According to PET-OMat-S (machine-learned potential), InGaSb2 in P3m1 (remark: without LO-TO splitting) has a highest optical phonon frequency at Γ of 189 cm^-1.

At the HSE06@PBE level, Sb replacing As (Sb$_\text{As}$) (site 3 of 5) in Al$_6$PAs$_5$ in Cm, No. 8 (site fraction 1/10) shows a theoretical width of the largest electronic gap close to E$_F$ of 1.776 eV and a theoretical energy separation between the highest filled and lowest empty states of 1.776 eV.

When SiO2 (P3221) is measured, the volume is 12.58 Å³/atom (diffraction). According to SevenNet-0 (machine-learned potential), alpha-quartz SiO2 in P3221 has a cell volume per atom of 13 Å^3/atom.

According to DFT (r2SCAN), Nb$_2$S$_5$(010) surface in Pmmn, No. 59 (7.5 Å thin film) has an electron work function of 5.6 eV.

According to PW91, a neutral N vacancy (V$_\text{N}$) (next to 1 Ga and 3 In) in ordered In$_{0.5}$Ga$_{0.5}$N in R3m, No. 160 (28-site supercell, all Δμ = 0 relative to the elemental phases) (remark: doubtful: it includes the strain energy of another functional's geometry) has a ΔE$_f$ of 1.0 eV.

At the DFT-PBEsol level, Hf$_2$S(10-10) surface in P6$_3$/mmc, No. 194 (8.8 Å thin film) shows an electron work function of 4.0 eV.

According to DFT-PBE, a neutral As vacancy (V$_\text{As}$) (site 5 of 5) in Ga$_5$AlPAs$_5$ in Pm, No. 6 (24 atoms/cell) has an average displacement of first-nearest-neighbor atoms away from the defect site of -0.138 angstrom and a maximum displacement of a host atom from its unrelaxed position of 0.450 angstrom.

According to DFT (LDA), HfVO$_4$(001) surface in P2$_1$, No. 4 (14.9 Å thin film) has an electron work function of 3.0 eV.

According to DFT-PBE, Ni$_3$Zn$_2$Ga in P4/mmm, No. 123 has a D(E) averaged from about 0.2 eV below to about 0.2 eV above E$_F$ of 0.519 states/eV per atom.

According to PET-OMat-S (machine-learned potential), WMo$_2$Si$_6$(001) surface in C222, No. 21 (13.2 Å thin film) has a specific surface energy of 1.6 J/m².

As measured, Ag (Fm-3m) has a work function of 4.52 eV. At the DFT-PBEsol level, hcp Ag(0001) surface (11.8 Å thin film) shows an electron work function of 4.6 eV.

In experiments on W (Im-3m), a = 3.16 Å (bcc, pyrolytic deposit). According to DFT (r2SCAN), body-centered cubic W has a cell parameter a of 3.173 angstrom.

According to TPSS, an ultrathin sheet of ordered SnS$_{0.5}$Se$_{1.5}$ in Cm, No. 8 (1 ML) (remark: doubtful) has an effective mass of electrons of 0.32 m₀.

At the PBEsol+U level, ordered Sr$_{0.5}$Ca$_{0.5}$TiO$_3$ in Fm-3m, No. 225 shows a cell volume per atom of 12 Å^3/atom.

At the DFT-PBE level, ordered Si$_{0.5}$Ge$_{0.5}$(10-10) surface in R-3m, No. 166 (H-capped slab of thickness 5.7 Å) shows a surface formation energy with respect to the bulk and H$_2$ molecules of 0.341 J/m².

According to r2SCAN+rVV10, B replacing C (B$_\text{C}$) (next to 3 Hf and 3 W) in Hf$_3$WAl$_2$C$_2$ in P3m1, No. 156 (site fraction 1/8) has a D(E) averaged from about 0.4 eV below to about 0.4 eV above E$_F$ of 0.329 states/eV per atom.

According to WC, CoAg(11-20) surface in P-6m2, No. 187 (8.0 Å thin film) has a magnetic moment per atom of 0.8 μB per atom.

At the HSE06@PBE level, the (0001) facet of akimotoite (MgSiO$_3$) (18.3 Å thin film) shows an ionization potential (IP) of 6.5 eV.

According to DFT-PBE, Rb$_4$IrAuC$_4$(11-20) surface in P-3m1, No. 164 (5.5 Å thin film) has an ionization potential (IP) of 1.1 eV.

According to DFT-PBEsol, neutral antisite Ta on the Nb sublattice (Ta$_\text{Nb}$) in ordered Ta$_{0.5}$Nb$_{0.5}$C in P-6m2, No. 187 (32 atoms/cell) (remark: doubtful: the k-mesh, or the interpolation on it, may be too coarse) has a D(E) averaged from about 0.4 eV below to about 0.4 eV above E$_F$ of 0.387 states/eV per atom.

According to DFT-PBEsol, a neutral Ti vacancy in Ti2GaAs3 in P-6m2 (24-atom cell) has an average displacement of first-nearest-neighbor atoms away from the defect site of -0.183 angstrom and a maximum displacement of a host atom from its unrelaxed position of 0.403 angstrom.

According to PET-MAD-S 1.6 (machine-learned potential), orthorhombic PdSe$_2$(100) surface in Pbca, No. 61 (12.6 Å thin film) has a specific surface energy of 0.3 J/m².

According to SevenNet-0 (machine-learned potential), LaYO$_3$ in P3m1, No. 156 has a cell volume per atom of 15 Å^3/atom.

According to DFT-PBEsol, Ba$_2$AlTaO$_6$ in Fm-3m, No. 225 has a cell parameter a of 7.938 angstrom.

According to DFT-PBEsol, the (110) facet of tetrataenite (NiFe) (10.5 Å thin film) has a D(E) averaged from about 0.2 eV below to about 0.2 eV above E$_F$ of 0.886 states/eV per atom, a spin polarisation in the vicinity of the Fermi level of -57.72 % and a largest local spin magnetic moment μ$_{spin}$ of 2.911 μ_B.

According to DFT-PBEsol, TiMo$_2$Si$_6$(001) surface in C222, No. 21 (12.9 Å thin film) has a specific surface energy of 2.3 J/m².

At the DFT (LDA) level, AgCd(110) surface in Pm-3m, No. 221 (11.7 Å thin film) shows a D(E) averaged from about 0.2 eV below to about 0.2 eV above E$_F$ of 0.372 states/eV per atom.

At the HSE06+D3(BJ) level, Ga$_2$AlAs$_2$Sb in P3m1, No. 156 shows a theoretical minimum direct band gap of 0.500 eV.

At the DFT-PBEsol level, a neutral N interstitial (N$_\text{i}$) in TiCrC$_2$ in R-3m, No. 166 (28 atoms/cell) shows a D(E) averaged from about 0.4 eV below to about 0.4 eV above E$_F$ of 0.509 states/eV per atom, a spin polarisation in the vicinity of the Fermi level of 3.75 %, a net μ$_{spin}$ per cell of 2.124 μ_B and a largest local spin magnetic moment μ$_{spin}$ of 0.946 μ_B.

At the SCAN level, CaNiH$_3$ in Pm-3m, No. 221 shows a theoretical bandgap of 0.0 eV.

According to DFT-PBE, In$_3$NPAs(010) surface in Cm, No. 8 (6.1 Å thin film) has an EA of 4.3 eV.

At the DFT-PBEsol level, Se replacing P (Se$_\text{P}$) (site 2 of 2) in ordered Ta$_{0.5}$Nb$_{0.5}$P in Pc, No. 7 (site fraction 1/16) (remark: doubtful) shows a theoretical energy separation between the highest filled and lowest empty states of 0.000 eV.